Simulation summary

Within PBEsol+DMFT, rhombohedral Ni₅AuSn₆ (space group R3̄, #148) (-2.25% biaxial strain in the (0001) plane) is found to have a largest screened d-shell local moment in the paramagnetic phase of 0.066 μ_B, a largest instantaneous d-shell moment m_inst of 0.965 μ_B and a quasiparticle mass enhancement of 1.205.

Within PBEsol+D3, orthorhombic iodine trifluoride (space group Cmc2₁, #36) (remark: doubtful) is found to have a mean atomic volume of 16.2 Å^3/atom.

Within DFT-r2SCAN, CrB-type scandium monosilicide (space group Cmcm, #63) is found to have a lattice constant a of 3.995 angstrom, a unit-cell edge length b of 9.893 angstrom, a cell parameter along the c axis of 3.660 angstrom, a crystal density of 3.354 g/cm3, an avg. NN distance rNN of 2.599 angstrom and a distance from scandium to the closest atom in its first coordination shell of 2.770 angstrom. In experiments on ScSi (Cmcm), a = 3.988, b = 9.882, c = 3.659 Å (powder, experimental cell quoted from ICSD 42946, on the paper's own axes) and the density is 3.36 g/cm³ (CrB type).

hcp rhodium (space group P6₃/mmc, #194) (at 8 GPa) was studied in DFT-HSE06 (remark: doubtful), where its average vF equals 4.926 10⁵ m/s.

Within HSEsol, trigonal Pt₅Se₆Te₄ (space group P3m1, #156) (+0.75% uniaxial strain along [11-20]) is found to have a DOS within ~0.4 eV of EF of 0.256 states/eV per atom.

Within DFT-PBEsol, orthorhombic BaSr₃Co₂Pd₂N₂ (space group Fmmm, #69) (+1% biaxial strain in the (010) plane) is found to have a DOS within ~0.2 eV of EF of 0.440 states/eV per atom, a strain energy of 2.612 meV per atom and a mean in-plane stress (negative in compression) of 2.020 GPa.

Within DFT-r2SCAN, trigonal LuAl₂Si₂ (space group P3̄m1, #164) (+1.6% biaxial strain in the (0001) plane, other dimensions held) is found to have a DOS within ~0.2 eV of EF of 0.274 states/eV per atom, a strain energy of 6.137 meV per atom and a mean in-plane stress (negative in compression) of 3.066 GPa.

Within HISS, NbWAlCu (space group Pmm2) is found to have a calculated electronic band gap of 0.00 eV.